We ran HSE06 on rock-salt SrS (space group Fm-3m) (at 8 GPa) and found that its theoretical Eg is 3.11 eV. When SrS (rock salt, Fm-3m) at ambient pressure is measured, the band gap is 4.3 eV (indirect).

When the hafnium ruthenium palladium silicide HfRuPdSi₂ (space group I4̄m2, No. 119) is calculated with revPBE, the theoretical Eg is 0.00 eV.

When the rubidium sulfide Rb₂S (space group Fm3̄m, No. 225) (on the lattice of Rb2Se) is calculated with r2SCAN, the theoretical Eg is 2.14 eV.

When half-Heusler LiZnAs is calculated with GW (G0W0@PBEsol), the theoretical Eg is 1.41 eV. In experiments on it, the band gap is 1.51 eV.

When intermetallic Sn₂CuIn (space group P6̄m2, No. 187) is calculated with PBE, the theoretical Eg is 0.00 eV.

We ran PBEsol on half-Heusler NbRuSb and found that its theoretical Eg is 0.32 eV.

We ran PBEsol on Al₄P₃N (space group P4̄3m, No. 215) and found that its theoretical Eg is 0.44 eV.

When zinc-blende ZnS (space group F-43m) (+2% uniaxial strain along [110]) is calculated with HSE06@PBE, the theoretical Eg is 3.31 eV. As measured, unstrained ZnS (sphalerite, F-43m) has a band gap of 3.7 eV (0 K).

We ran HSE06@PBE on the gallium aluminum nitride GaAlN₂ (space group P4/mmm, No. 123) and found that its theoretical Eg is 2.36 eV.

We ran GW (G0W0@PBE) on CsICl₂ (space group R3̄m, No. 166) and found that its theoretical Eg is 4.52 eV.

We ran PBE0@PBE on the calcium magnesium antimonide CaMg₂Sb₂ (space group P3̄m1, No. 164) and found that its theoretical Eg is 1.99 eV.

We ran r2SCAN on 3C-SiC (space group F4̄3m, No. 216) (-0.5% biaxial strain in the (001) plane) and found that its theoretical Eg is 1.67 eV. Measurements on unstrained SiC (β (cubic, diamond-type), F-43m) find a band gap of 2.2 eV.

When zinc-blende InP (space group F-43m) is calculated with HSE06, the theoretical Eg is 1.47 eV. Experiment gives it a band gap of 1.3 eV (300 K).

When ZrTi3O8 (space group C222) is calculated with PBE, the theoretical Eg is 2.26 eV.

We ran GW (G0W0@PBE) on Na3OCl (space group Pm-3m) (+0.5% biaxial strain in the (001) plane) and found that its theoretical Eg is 4.11 eV.

When sudburyite (PdSb) (+3% biaxial strain in the (0001) plane, other dimensions held) is calculated with PBE+rVV10L, the theoretical Eg is 0.00 eV. When unstrained PdSb (B8_1, P63/mmc) is measured, the band gap is 0 eV (a metal, no gap).

When SrAlGeH (space group P3m1, No. 156) (-1% biaxial strain in the (0001) plane) is calculated with HSE06@PBE, the theoretical Eg is 1.19 eV.

We ran r2SCAN on NaN3 (space group R-3m) and found that its theoretical Eg is 4.43 eV.

When zincblende SiGe is calculated with B3LYP, the theoretical Eg is 1.80 eV. Experimentally, Si0.5Ge0.5 (alloy, amorphous) has an optical gap of 1.45 eV (film, hydrogenated a-Si,Ge:H, about 50 at.% Ge, glow discharge, Tauc plot).

We ran PBE0 on rock-salt CaS (space group Fm-3m) (-1.5% biaxial strain in the (001) plane) and found that its theoretical Eg is 4.20 eV. In experiments on unstrained CaS (Fm-3m), the band gap is 4.43 eV (roughly, an indirect gap between Γ and X, at an unstated temperature).

When ZnAl2O4 spinel (space group Fd-3m) (at 6 GPa) is calculated with HSE06@PBE, the theoretical Eg is 6.20 eV.

When RuRh (space group R-3m) is calculated with r2SCAN, the theoretical Eg is 0.00 eV.

When intermetallic IrPd (space group P4/mmm, No. 123) is calculated with PBE, the theoretical Eg is 0.00 eV.

We ran GW (G0W0@PBE) on perovskite KMgF₃ (space group Pm3̄m, No. 221) (+2.4% biaxial strain in the (001) plane) and found that its theoretical Eg is 11.12 eV.